Computed values

formula & symmetry & system & method & remark & result & expt. \\
\hline
tetragonal hafnium oxide (HfO$_{2}$) & No. 137 & (110) biaxial strain, ε = +1% & RPBE & - & calculated E$_{gap}$ 4.87 eV & unstrained HfO2 (amorphous): band gap = 5.7 eV (electron energy loss spectroscopy) \\
tetragonal Cd$_{2}$F$_{6}$Pb & No. 139 & +3% biaxial strain parallel to (001), zero out-of-plane strain & DFT (PBE) & - & average in-plane normal stress (+ tensile, − compressive) 4.963 GPa & - \\
FeB-type titanium monosilicide & - & (100) biaxial strain, ε = +3% & DFT (PBEsol) & - & calculated E$_{gap}$ 0.00 eV & unstrained TiSi (Pnma): band gap = 0 eV (metallic, no gap) \\
cubic O$_{7}$TeZn$_{4}$ & No. 216 & - & DFT-LDA & - & a-axis lattice constant 8.495 Å; density 5.430 g/cm3; mean distance to the closest neighbouring atom 1.904 Å & - \\
orthorhombic ordered Ga$_{0.5}$Al$_{0.5}$As$_{0.5}$Sb$_{0.5}$ & No. 25 & (001) biaxial strain, ε = -2% & SevenNet-0+D3(BJ) (machine-learned potential) & - & E$_{strain}$ 4.313 meV/atom; average in-plane normal stress (+ tensile, − compressive) -1.372 GPa & - \\
demicheleite-(Br) (bismuth sulfobromide) & No. 62 & (010) biaxial strain, ε = +2% & revPBE+D3(BJ) & - & electron effective mass m* 0.40 m_0 & - \\
trigonal ordered ZnSe$_{0.5}$Te$_{0.5}$ & No. 156 & - & DFT (PBEsol) & - & enthalpy of formation -0.50 eV/atom & - \\
tetragonal Ba$_{4}$KOSb$_{3}$ & No. 140 & uniaxial [001] strain of +2% & DFT (PBE) & doubtful & minimum distance from O to its nearest neighbors 2.580 Å; largest O–ligand distance in the first coordination shell 2.580 Å & - \\
monoclinic ClF$_{2}$Na$_{3}$ & No. 15 & - & DFT (PBE) & - & electron effective mass m* 0.50 m_0 & - \\
Ca4AlGa3Si4H4 & P3m1 & - & MACE-MPA-0 (machine-learned potential) & without LO-TO splitting & top zone-centre optical mode 1206 1/cm & - \\
CsCl-type RuZr & - & - & DFT (PBEsol) & without LO-TO splitting & top zone-centre optical mode 190 1/cm & - \\
wurtzite indium antimonide & No. 186 & - & DFT-LDA & - & average volume per atom 33.7 Å³/atom & InSb (F-43m): volume = 33.98 Å³/atom (diffraction) \\